DFT (PBEsol) predicts that layered perovskite Ti3La2Li2O10 (under biaxial strain of +2% in the (110) plane) has a theoretical Eg of 2.06 eV. As measured, unstrained Ti3La2Li2O10 (I4/mmm) has a band gap of 3.64 eV (powder).
SevenNet-l3i5 (machine-learned potential) predicts that ScInP2 (space group P4/mmm) has an E_f of -0.71 eV atom⁻¹.
MACE-MPA-0 (machine-learned potential) predicts that monoclinic ordered TiSi0.625Ge0.375 (space group Cm) (pressurized to 8 GPa) has an average volume per atom of 14.5 Å³ per atom.
DFT (PBE) predicts that orthorhombic CoFe2Ni intermetallic (space group Pmm2) has an average volume per atom of 11.4 Å³ per atom.
DFT (PBE) gives orthorhombic CoNi2Cu3 intermetallic (space group Pmmm) a lattice parameter along the a axis of 2.529 Å, a b-axis length of 3.534 Å, a cell length c of 7.656 Å, a D_calc of 8.906 g/cm³, an average nearest-neighbor distance ⟨dNN⟩ of 2.493 Å and a shortest Cu nearest-neighbour distance of 2.525 Å.
PET-OMAD-S (machine-learned potential) predicts that rhombohedral MgGeN2 (space group R3m) (pressurized to 15 GPa) has a minimum optical phonon frequency ω_min at the Γ point (imaginary modes negative) of 128.8 cm⁻¹.
B3LYP gives rhombohedral ScAlO3 (scandium aluminum oxide) (space group R3c) a theoretical Eg of 6.89 eV.
r2SCAN+rVV10 gives tetragonal ordered Cd0.5Mg0.5O (space group P4/nmm) an average volume per atom of 12.9 Å³ per atom.
DFT (PBE) predicts that spinel Zr3N4 has a minimum optical phonon frequency ω_min at the Γ point (imaginary modes negative) of 71.84 cm⁻¹ and a Δn (ne − no) of 0.000.
PW91 predicts that Al8C3Ge3 (space group C2/m) has a theoretical Eg of 0.00 eV.
DFT (PBE) predicts that tetragonal PbTiO3 (lead titanium oxide) (space group I4/mcm) (pressurized to 12 GPa) has an average volume per atom of 11.8 Å³ per atom. In experiments on PbTiO3 (P4mm) at ambient pressure, the volume is 12.68 Å³/atom (298 K, diffraction).
r2SCAN meta-GGA predicts that Ge3Si5 (space group Pmm2) (+1% biaxial strain in the (001) plane) has an average volume per atom of 21.3 Å³ per atom.
DFT (PBEsol) gives HfZrO4 (space group R-3m) (at 4 GPa) an average volume per atom of 10.6 Å³ per atom.
PET-OMat-S (machine-learned potential) gives trigonal Ta2NbMoCo8 intermetallic (space group P3m1) (under biaxial strain of +1.6% in the (0001) plane) an energy relative to the unstrained structure of 7.741 meV atom⁻¹ and a ⟨σ∥⟩ (tension positive) of 5.953 GPa.
DFT-LDA gives hexagonal Ru5Ni intermetallic (space group P-6m2) an average volume per atom of 12.7 Å³ per atom.
DFT (PBEsol) gives trigonal ZrSi3C2Ge2 (space group P3m1) (pressurized to 5 GPa) a volume change of -3.531 %.
DFT (PBE) predicts that trigonal ZnMnPI (space group P3m1) (remark: not the ground state) has a DOS near EF (about ±0.2 eV) of 0.241 states/eV per atom, an average electron speed at the Fermi level of 2.619 10⁵ m/s, a spin polarisation near the Fermi level of -31.00 % and a max. atomic spin moment ms of 4.208 μ_B.
LAK predicts that monoclinic In2BAlN4 (space group Cm) has a theoretical minimum direct band gap of 1.118 eV.
AM05 predicts that cubic Laves phase LaMg2 has an average volume per atom of 27.5 Å³ per atom. In experiments on it, the volume is 28.49 Å³/atom (295 K, diffraction).
GW (G0W0 from PBE) predicts that wurtzite BP has a theoretical Eg of 1.75 eV. When BP (adamantine, F-43m) is measured, the band gap is 2.0 eV (300 K).
PET-OMat-S (machine-learned potential) gives PdCo2Si6 (space group P-3m1) an average volume per atom of 13.9 Å³ per atom.
DFT (PBEsol) predicts that perovskite TaSrNO2 (under biaxial strain of +1.5% in the (100) plane) has an average volume per atom of 13.1 Å³ per atom.
PET-OMAD-S (machine-learned potential) gives monoclinic Al7P4As3 (space group Cm) an E_f of -0.51 eV atom⁻¹.
DFT (PBE) gives diamond (C) (-2% uniaxial strain parallel to [001]) a minimum optical phonon frequency ω_min at the Γ point (imaginary modes negative) of 1308 cm⁻¹.
optB88-vdW predicts that orthorhombic PdHg2Zn intermetallic (space group Pmm2) ((001) biaxial strain, ε∥ = +3%, ε⊥ = 0) (remark: doubtful) has an energy relative to the unstrained structure of 15.67 meV atom⁻¹.
DFT-LDA predicts that trigonal Ti3CN2 (space group P-3m1) (under biaxial strain of +1.5% in the (0001) plane) has an average volume per atom of 9.5 Å³ per atom.
r2SCAN meta-GGA predicts that orthorhombic WMoC (tungsten molybdenum carbide) (space group Pnc2) has an average volume per atom of 12.5 Å³ per atom.
DFT-LDA predicts that orthorhombic PtAg3 intermetallic (space group Cmmm) (remark: doubtful) has a D_calc of 13.84 g/cm³.
GFN1-xTB (tight binding) gives monoclinic TiZr2TaSe8 (titanium zirconium tantalum selenide) (space group C2/m) (under biaxial strain of +0.75% in the (100) plane) (remark: doubtful: it relaxed to a cell whose proportions differ from the given one's by over 8%) an average volume per atom of 21.5 Å³ per atom.
DFT (PBEsol) predicts that a sheet of InAsSTe2 has an E_f of -0.06 eV atom⁻¹.
PBE+U predicts that monoclinic CrLi5Ge2O8 (space group C2) has an E_f of -2.25 eV atom⁻¹.
DFT (PBE) predicts that trigonal ordered Sn0.375Si0.625 (space group P3m1) has an E_f of 0.18 eV atom⁻¹.